Cd3ZnHgSeTe4 (C222) was studied in SevenNet-0 (machine-learned potential), where its transverse sound velocity v_t of the polycrystalline aggregate equals 1.350 km s⁻¹ and its Θ_D (elastic) equals 140.2 K.

ZrNbN2 (P-6m2) was studied in DFT-LDA, where its electronic DOS in a window of about ±0.4 eV centered on the Fermi energy equals 0.387 states/eV per atom.

Within GGA-PBEsol, MgZnCd6S3Se5 (Cm) (remark: doubtful: it includes the strain energy of another functional's geometry) is found to have an enthalpy of formation of -0.67 eV/atom.

A neutral vacancy on the hafnium sublattice (V_Hf) (next to 6 N) in Hf4CN3 (Pm-3m) (32-atom cell, from the pure elements) was studied in GGA-PBE (remark: doubtful), where its E_f equals 2.40 eV.

Within PBE+D3(BJ), HfSnS2Se2 (Pm) is found to have a mean layer spacing of 5.967 Å.

HfZrSiGeO8 (I-4) was studied in GGA-PBE, where its enthalpy of formation equals -2.83 eV/atom.

A neutral zinc antisite on the iridium site (Zn_Ir) in Ir2Zn11 (I-43m) (26-atom cell) was studied in GGA-PBE (remark: doubtful), where its electronic DOS in a window of about ±0.4 eV centered on the Fermi energy equals 0.153 states/eV per atom.

A neutral molybdenum antisite on the tantalum site (Mo_Ta) in TaMoSe4 (P-6m2) (24-atom cell) was studied in PBE+D3(BJ) (remark: doubtful), where its electronic DOS in a window of about ±0.4 eV centered on the Fermi energy equals 0.314 states/eV per atom.

Antimony incorporated on the zinc sublattice (Sb_Zn) in HgZnS2 (R3m) (1 in 7) was studied in r2SCAN meta-GGA, where its unit cell dimension a equals 4.050 Å, its c lattice constant equals 19.76 Å, its avg. dopant–NN distance (4 neighbors) equals 2.674 Å and its change in cell volume per atom equals 3.186 %.

Within PBE+D3(BJ), TiSnSe4 (C2/m) is found to have an enthalpy of formation of -0.68 eV/atom.

Ta2Nb3N5 (C2) was studied in PET-OMat-S (machine-learned potential), where its volume per atom equals 11.1 Å³ per atom.

The (110) face of TiMoSi4 (F222) (8.0 Å film) was studied in DFT-LDA, where its E_surf equals 2.69 J m-2.

Within PET-MAD-S 1.6 (machine-learned potential), the (001) surface of CuAu2 (C2/c) (11.4 Å film) is found to have an E_surf of 1.00 J m-2.

D019 MoRh3 (P63/mmc) was studied in GGA-PBE, where its electronic DOS in a window of about ±0.2 eV centered on the Fermi energy equals 0.846 states/eV per atom.

The (110) face of rubidium auride (RbAu) (Pm-3m) (8.9 Å film) was studied in TPSS, where its conduction band minimum below the vacuum level equals 2.62 eV.

Within MACE-MPA-0 (machine-learned potential), PtPdGeSi (Pmn21) is found to have a volume per atom of 15.7 Å³ per atom.

Within GGA-PBE, a neutral Sb vacancy in Al3SbP2 (Cc) (36-atom cell) (remark: doubtful) is found to have a M_tot per cell of 0.332 Bohr magnetons and a largest on-site spin moment of 0.034 Bohr magnetons.

The (11-20) surface of CdZnSeTe (R3m) (6.4 Å film) was studied in HSE06@PBE, where its conduction band minimum below the vacuum level equals 3.65 eV.

Si substituting for Ge (site 1 of 2) in Ni3Zn3Ge2 (Pmm2) (12.5% Si) was studied in GGA-PBEsol, where its electronic DOS in a window of about ±0.4 eV centered on the Fermi energy equals 0.413 states/eV per atom.

Within r2SCAN+D3(BJ)-ATM, a 2D sheet of HfZrSn2S8 (Pm) (2 layers) is found to have a cleavage energy E_cl of 0.25 J m-2.

Within r2SCAN meta-GGA, Si substituting for As (next to 2 Ga and 2 In) in In3GaAs3Bi (Amm2) (1 in 12) is found to have a unit cell dimension a of 4.286 Å, a b of 8.751 Å, a c lattice constant of 12.45 Å, an avg. dopant–NN distance (4 neighbors) of 2.549 Å and a change in cell volume per atom of -0.740 %.

Within r2SCAN+D3(BJ), the (010) face of aluminum orthoniobate (AlNbO4) (Pbcn) (11.3 Å film) is found to have a computed bandgap energy of 3.18 eV.

Within RPBE, aluminium antimonide (AlSb) is found to have a volume per atom of 30.7 Å³ per atom. In experiments on it, the volume is 28.86 Å³/atom (diffraction).

Within GGA-PBE, a neutral vacancy on the platinum sublattice (V_Pt) in HfPtSi (F-43m) (24-atom cell, from the pure elements) (remark: doubtful) is found to have an E_f of 3.06 eV.